DFT results

PBEsol run on InScCu2O2Te2 (space group P4mm) finished: c33 = 83.58 GPa, c44 = 6.84 GPa, VRH Poisson's ratio = 0.364
vdW-DF3-opt2 run on TaGe (space group P-6m2) finished: atomic volume = 16.7 Å3/atom
HSE06 run on Fr4Na4TeSe3 (space group I4mm) (remark: doubtful: it includes the strain energy of another functional's geometry) finished: formation energy referenced to the P4/nmm phases of FrNaTe and FrNaSe = 8.295 meV atom⁻¹
SevenNet-l3i5 (machine-learned potential) run on Co4Rh (space group I4/m) finished: K_0 = 209 GPa
LDA run on SiC (space group P42/mnm) finished: heat of formation = -0.17 eV atom⁻¹ [observed: SiC (phase not stated): formation enthalpy = -65.3 kJ/mol (298 K, marked uncertain)]
PBEsol run on Ni2AuPb (space group Fm-3m) finished: average DOS within approximately ±0.2 eV of the Fermi level = 0.623 states/eV per atom, mean magnitude of the group velocity on the Fermi surface = 5.656 10⁵ m/s, Voigt–Reuss–Hill shear modulus = 31.78 GPa, aggregate Young's modulus Y (VRH) = 89.06 GPa, c11 = 165.9 GPa, c12 = 142.8 GPa
LDA run on SnCSi (space group P3m1) finished: heat of formation = 0.72 eV atom⁻¹
PET-OMat-S (machine-learned potential) run on SrCa3S4 (space group P4/mmm) finished: minimum optical phonon frequency ω_min at the Γ point (imaginary modes negative) = 74.11 cm-1, average lattice thermal conductivity at 300 K = 8.915 W/(m·K), in-plane (⊥ c) lattice thermal conductivity at 300 K = 9.987 W/(m·K), lattice thermal conductivity κ_L along c at 300 K = 6.771 W/(m·K), directionally averaged lattice thermal conductivity at 300 K without isotope scattering = 9.111 W/(m·K)
rSCAN run on SrBr2 (space group Fm-3m), on the lattice of BaBr2 finished: calculated minimum vertical band gap = 4.769 eV
OFR2 run on CaLa2Te3 (space group P-3m1) finished: atomic volume = 32.4 Å3/atom
MACE-MPA-0 (machine-learned potential) run on In2O3 (space group Pnma) finished: heat of formation = -1.53 eV atom⁻¹ [observed: In2O3 (cubic, Ia-3): formation enthalpy = -925.79 kJ/mol (298.15 K)]
r2SCAN run on Al2CO (space group P-4m2), +3% (001) biaxial strain finished: atomic volume = 11.2 Å3/atom
SCAN+rVV10 run on Hg2Cd3S2Te3 (space group R3m) (remark: doubtful: it includes the strain energy of another functional's geometry) finished: heat of formation = -0.35 eV atom⁻¹
r2SCAN+SOC run on Mg2CdZnS4 (space group R3m) (remark: doubtful: it includes the strain energy of another functional's geometry) finished: heat of formation = -1.19 eV atom⁻¹
HISS run on CaLa2Li3 (space group P4/mmm) finished: atomic volume = 31.5 Å3/atom
LDA run on rock-salt GaN, ε_[001] = -1%, uniaxial finished: strain energy = 0.791 meV atom⁻¹, applied uniaxial stress (σ > 0 for tension) = -2.819 GPa
r2SCAN+rVV10 run on Ti3Mn (space group Immm), at 6 GPa finished: average DOS within approximately ±0.2 eV of the Fermi level = 0.726 states/eV per atom, mean magnitude of the group velocity on the Fermi surface = 3.140 10⁵ m/s
PBEsol+U+D3(BJ)-ATM run on Cd6ZrO8 (space group Fm-3m) finished: Voigt–Reuss–Hill shear modulus = 45.75 GPa, aggregate Young's modulus Y (VRH) = 123.0 GPa, c11 = 194.5 GPa, c12 = 100.7 GPa, c44 = 44.99 GPa
PET-OMAD-S (machine-learned potential) run on K2HfCl4Br2 (space group I4/m) finished: Voigt–Reuss–Hill shear modulus = 4.94 GPa, aggregate Young's modulus Y (VRH) = 12.86 GPa, c11 = 17.52 GPa, c12 = 4.95 GPa, c13 = 8.24 GPa, c33 = 21.10 GPa
SevenNet-0 (machine-learned potential) run on Ba2Ag5YSe5S (space group Cm) finished: heat of formation = -1.03 eV atom⁻¹
PET-OMat-S (machine-learned potential) run on SbAsO4 (space group I41md), keeping the RuAsO4 lattice finished: minimum optical phonon frequency ω_min at the Γ point (imaginary modes negative) = -168.3 cm-1
mBEEF run on Sb (space group I4/mmm) finished: atomic volume = 25.9 Å3/atom [observed: Sb (R-3m): volume = 30.21 Å³/atom (299 K, diffraction)]
HSE06 run on Ti4Zn (space group I4/mmm), -1.2% biaxial strain in the (100) plane finished: average DOS within approximately ±0.2 eV of the Fermi level = 0.733 states/eV per atom, strain energy = 3.756 meV atom⁻¹, average in-plane stress (σ_xx + σ_yy)/2 (tensile > 0) = -3.193 GPa
r2SCAN+SOC run on Mg2Au3Sb (space group P-3m1) finished: heat of formation = -0.34 eV atom⁻¹
PBEsol run on MnCuF6 (space group R-3) (remark: not the ground state) finished: average DOS within approximately ±0.2 eV of the Fermi level = 0.454 states/eV per atom, spin polarization near the Fermi level = -99.94 %, Voigt–Reuss–Hill shear modulus = 21.18 GPa, aggregate Young's modulus Y (VRH) = 52.65 GPa, c11 = 52.68 GPa, c12 = 7.08 GPa
HSE06 run on Ag2YGaSe4 (space group I-4) finished: atomic volume = 27.9 Å3/atom
PET-OMat-S (machine-learned potential) run on CrAg3Se4 (space group P-43m) finished: heat of formation = -0.21 eV atom⁻¹
PET-OMat-S (machine-learned potential) run on AlAs, (001) biaxial strain, ε_∥ = +1.5%, ε_⊥ = 0 finished: strain energy = 4.845 meV atom⁻¹, average in-plane stress (σ_xx + σ_yy)/2 (tensile > 0) = 2.141 GPa
PBEsol run on BeCN2 (space group I-4m2) finished: c33 = 463.6 GPa, c44 = 7.79 GPa, VRH Poisson's ratio = 0.369
r2SCAN+D3(BJ) run on SrIn2O4 (space group P21/m) (remark: doubtful: it includes the strain energy of another functional's geometry) finished: heat of formation = -2.23 eV atom⁻¹
MACE-MPA-0 (machine-learned potential) run on TaVGe (space group P4/nmm) (remark: without LO-TO splitting) finished: top zone-centre optical mode = 286 cm-1
PET-MAD-S 1.6 (machine-learned potential) run on double perovskite NaLa2TaO6, ε_[100] = +3%, uniaxial finished: strain energy = 5.597 meV atom⁻¹, applied uniaxial stress (σ > 0 for tension) = 4.393 GPa